DFT results

Within r2SCAN+D3(BJ), SnGeSe4 [C2/m] is found to have a volume of 24.6 Å³/atom.
Sr2CdBi2 [Cmc21] was studied in DFT (r2SCAN), where its hole mass (harmonic mean over directions) equals 0.141 m_e.
TaTiC2 [Pmmn] was studied in HSE12s+SOC, where its calculated band gap equals 0.00 eV.
V2SnWS8 [Pmm2] was studied in HSE06+D3(BJ), where its formation energy equals -0.77 eV/atom.
Within hybrid DFT (HSE06), Bi2Te2O7 [C2/m] (+2% uniaxial strain along [100]) is found to have a calculated band gap of 3.76 eV.
W2InGaO8 [Imm2] was studied in hybrid DFT (HSE06) (remark: doubtful: the run may have ended in a false, metastable or unconverged electronic or spin state), where its formation energy equals -1.77 eV/atom.
CaMg2La [Fm-3m] was studied in PET-OMAD-S (machine-learned potential) (remark: without LO-TO splitting), where its highest zone-center phonon frequency equals 201 cm-1.
Within DFT (LDA), TaNi2In [Fm-3m] is found to have a formation energy of -0.22 eV/atom.
K3Ga3S3Te2Se [P31m] (on the lattice of Tl3Ga3S3Te2Se) was studied in r2SCAN+D3(BJ) (remark: doubtful: a control may not isolate what it is meant to, or may not be quite as described; without LO-TO splitting), where its highest zone-center phonon frequency equals 266 cm-1.
TiTaPdAl3 [Amm2] was studied in vdW-DF3-opt1, where its volume equals 15.5 Å³/atom.
Pt (+3% uniaxial strain along [001]) was studied in hybrid DFT (HSE06), where its density of states within about 0.2 eV of the Fermi level equals 1.378 states/eV per atom, its mean Fermi velocity equals 5.080 10⁵ m/s, its energy relative to the unstrained cell equals 3.515 meV/atom and its uniaxial stress, positive in tension equals 2.814 GPa.
Within vdW-DF-cx, CdHg2SnTe4 [I-4] is found to have a formation energy of -0.07 eV/atom.
KRbMg2Sb2 [P4mm] was studied in hybrid DFT (HSE06), where its calculated band gap equals 1.75 eV.
WNi3MgZn [I4/mmm] was studied in MACE-MPA-0 (machine-learned potential), where its volume equals 13.1 Å³/atom.
Within hybrid DFT (HSE06), ScMnCuPt [F-43m] is found to have a bulk modulus of 119 GPa.
Within r2SCAN+rVV10, SnGe2Se6 [C2/m] (on the lattice of SnPt2Se6) (remark: without LO-TO splitting) is found to have a highest zone-center phonon frequency of 271 cm-1.
Within hybrid DFT (HSE06), 2H-AgAlO2 is found to have a calculated band gap of 2.89 eV. When AgAlO2 (orthorhombic β, Pna21) is measured, the band gap is 2.95 eV.
Hf2Al [P63/mmc] was studied in PET-MAD-S 1.6 (machine-learned potential), where its bulk modulus equals 110 GPa.
Within PET-OMat-S (machine-learned potential), Nb3Ge2Sn [P3m1] is found to have a formation energy of 0.41 eV/atom.
Na2O [Pnma] was studied in DFT (r2SCAN), where its density equals 2.660 g/cm³, its mean distance to the nearest neighbour equals 2.330 Å, its lattice constant a equals 6.017 Å, its lattice constant b equals 3.673 Å, its lattice constant c equals 7.002 Å and its mean distance from the Na site to its first shell of neighbours equals 2.375 Å. Experiment gives Na2O (Fm-3m) a density of 2.395 g/cm³.
GdSiO [C2/m] was studied in DFT-PBEsol, where its formation energy equals -2.21 eV/atom.
Within HSE06+D3(BJ), Sb4Se3 [Pnma] is found to have a mean electron effective mass of 0.34 m_e.
Within hybrid DFT (HSE06), MnCo4Tl2In [Pmmm] (remark: doubtful: the cell isn't fully relaxed) is found to have a density of states within about 0.2 eV of the Fermi level of 0.277 states/eV per atom, a spin polarisation near the Fermi level of -16.48 % and a largest spin moment on one atom of 4.292 μB.
Within DFT-PBEsol, KAgZnSeS [P-1] (on the lattice of KAgCdSeS) (remark: without LO-TO splitting) is found to have a highest zone-center phonon frequency of 348 cm-1.
VTa2N3 [R32] was studied in DFT-PBEsol, where its bulk modulus equals 357 GPa.
MnZnSe2 [P-4m2] was studied in hybrid DFT (HSE06), where its net magnetic moment equals 0.00 μB/atom.
Na3HF2 [Immm] was studied in DFT-PBEsol, where its formation energy equals -1.87 eV/atom.
Within DFT (r2SCAN), CaFe2S4 [I4/m] is found to have a volume of 22.3 Å³/atom.
Within DFT (r2SCAN), SrO2 [Immm] (at 5 GPa) is found to have a volume of 14.5 Å³/atom. Experiment gives SrO2 (I4/mmm) at ambient pressure a volume of 13.76 Å³/atom (diffraction).
LuCoIrGe2 [I-4m2] was studied in hybrid DFT (HSE06), where its elastic constant C33 equals 277.5 GPa, its elastic constant C44 equals 84.90 GPa, its Poisson's ratio (Hill average) equals 0.272, its longitudinal speed of sound in a polycrystal equals 4.830 km/s, its transverse speed of sound in a polycrystal equals 2.704 km/s and its elastic Debye temperature equals 353.9 K.
Within evGW0@r2SCAN, tetragonal BaO2 [I4/mmm] is found to have a calculated band gap of 4.25 eV.
Within MACE-MPA-0 (machine-learned potential), CuZr3N4 [I4/mmm] is found to have a formation energy of -1.23 eV/atom.